First-principles data

Formula	Space group	experiment	Method	Volume [Å³ per atom]
AgIrMoW	Pmm2	-	DFT-PBE	15.7
NaCl-type CsI	-	CsI (Pm-3m): volume = 47.62 Å³/atom (diffraction)	DFT-PBEsol	56.0